First-principles data

## Ga3BN4 (space group Cm)
HSE06 results
calculated min. direct gap: 3.64 eV

## Sr4Hf3O10 (space group Cmce)
r2SCANh results
calculated min. direct gap: 5.33 eV
mass density: 6.535 g cm⁻³
energy relative to competing phases: 183 meV per atom

## Tl2S3 (space group Cmc21)
HSE06 results
calculated min. direct gap: 1.32 eV

## Ba2AgO2Cl (space group R-3m)
HSE06 results
calculated min. direct gap: 4.06 eV

## Cs3Mg2H7 (space group P21/m)
HSE06 results
calculated min. direct gap: 4.27 eV

## double perovskite Sr2ZnTeO6 (space group I4/m)
HSE06 results
calculated min. direct gap: 3.56 eV
calculated band gap with SOC: 3.51 eV
observed: Sr2ZnTeO6 (C2/m): band gap 4.14 eV (powder, 298 K, diffuse reflectance)

## wurtzite-stannite Cu2CdSiSe4
HSE06 results
calculated min. direct gap: 1.58 eV
mass density: 5.32 g cm⁻³
energy relative to competing phases: -23 meV per atom

## La3InO6 (space group Cmc21)
HSE06 results
calculated min. direct gap: 4.47 eV
mass density: 6.37 g cm⁻³
energy relative to competing phases: 21 meV per atom

## NiO(OH) (space group Cm)
r2SCAN+U+rVV10 results
calculated min. direct gap: 0.63 eV

## ordered BeTe0.5Se0.5 (space group P-4m2)
HSE06 results
calculated min. direct gap: 2.62 eV

## RuGa2 (space group Fddd)
HSE06 results
calculated min. direct gap: 1.50 eV
calculated band gap with SOC: 0.58 eV
observed: band gap 0.36 eV (polycrystal, 95% dense, Arrhenius fit of resistivity above 500 K)

## Zn2SiTe4 (space group I-42m)
HSE06 results
calculated min. direct gap: 2.30 eV
calculated band gap with SOC: 1.67 eV

## Mn2AlCr3Se8 (space group R-3m)
HSE06 results
calculated min. direct gap: 1.93 eV

## BiInTe (space group P21/m)
HSE06 results
calculated min. direct gap: 0.80 eV

## K2CuP (space group Cmcm)
r2SCANh results
calculated min. direct gap: 1.97 eV
mass density: 2.75 g cm⁻³
energy relative to competing phases: -29 meV per atom

## In2VSe4 (space group P-3m1)
HSE06 results
calculated min. direct gap: 1.15 eV

## Cs2NaSb (space group Cmcm)
HSE06 results
calculated min. direct gap: 1.19 eV

## Na4OCl2 (space group I4/mmm)
HSE06 results
calculated min. direct gap: 3.59 eV

## Zn2VO4 (space group P4122)
r2SCAN+rVV10 results
calculated min. direct gap: 0.44 eV

## CsGdS4 (space group P4/nbm)
HSE06 results
calculated min. direct gap: 2.32 eV
mass density: 4.44 g cm⁻³
energy relative to competing phases: 11 meV per atom

## Ca2V3O8 (space group C2/m)
r2SCAN+U results
calculated min. direct gap: 1.19 eV

## Sr4As2O (space group I4/mmm)
HSE06 results
calculated min. direct gap: 1.91 eV

## CdF2 (space group P42/mnm)
r2SCAN results
calculated min. direct gap: 3.57 eV
observed: CdF2 (Fm-3m): smallest direct gap 8.7 eV

## BaAgP (space group P63/mmc)
HSE06 results
calculated min. direct gap: 1.10 eV